DFT results

## Ca2GaTaO6 (P21/c), (010) surface, another cut
r2SCAN meta-GGA results
surface formation energy: 1.47 J/m²

## tin tetrafluoride (SnF4) (I4/mmm, #139)
r2SCAN+rVV10 results
V/N: 12.7 Å^3/atom
observed: volume = 13.01 Å³/atom (diffraction)

## MgAl6As4Se4 (I-42m, #121)
G0W0 with spin-orbit coupling results
calculated E_gap: 3.00 eV

## V2Si4O13 (C2)
r2SCAN+U results
V/N: 15.5 Å^3/atom

## InMo3Re3Te6Se2 (R3), (01-12) surface
r2SCAN+rVV10 results
remark: may be polar
surface formation energy: 0.52 J/m²

## NaLaTi2O6 (R3), (01-15) surface
r2SCAN meta-GGA results
surface formation energy: 1.18 J/m²

## Zr12Au4C9Bi6 (P1, #1)
r2SCAN meta-GGA results
volumetric mass density: 9.02 g/cm³
energy relative to competing phases: 52 meV atom⁻¹
cohesive energy of the solid: 6.00 eV per atom
DOS at E_F: 0.24 per eV per atom

## Pb6S5 (C2/m)
r2SCAN+rVV10 results
V/N: 27.2 Å^3/atom

## BiMgTaO6 (110) surface (P4_2nm, #102)
band alignment in G0W0 (on r2SCAN's bands) results
IP (G0W0): 8.88 eV
electron affinity χ of the lowest-energy surface from G_0W_0: 5.99 eV

## Ti6CN5 (131) surface (C2/m, #12)
r2SCAN meta-GGA results
vacuum work function: 2.92 eV

## antiperovskite La3InN (110) surface (Pm-3m, #221)
GGA-PBEsol results
surface formation energy: 1.07 J/m²

## Mg3HfTi2N6 (131) surface (C2/m, #12), slab: large
the study of adsorption in HSE06+D4 (starting from r2SCAN's structures) results
CO adsorption energy (HSE06+D4): -1.19 eV

## Hf2GeSeS4 (P2_1/m, #11)
the study of doping limits (r2SCAN+rVV10, against HSE06's band edges) results
E_CBM − E_pin for n-type doping: 0.04 eV
p-type pinning energy relative to the VBM: -0.56 eV

## Sr6Mg2Sb2Te5 (01-11) surface (P-3m1, #164)
r2SCAN+rVV10 results
surface formation energy: 0.60 J/m²

## KTaMo2Se6 (P-62m)
HSE06 hybrid DFT results
calculated E_gap: 1.35 eV

## Ba5Ru2O10 (P6_3/mmc, #194)
r2SCAN meta-GGA results
maximum magnetic moment on an individual atom: 1.43 μB
magnetization: 0.00 T
energy change from FM to the most stable non-FM ordering: -43 meV per magnetic atom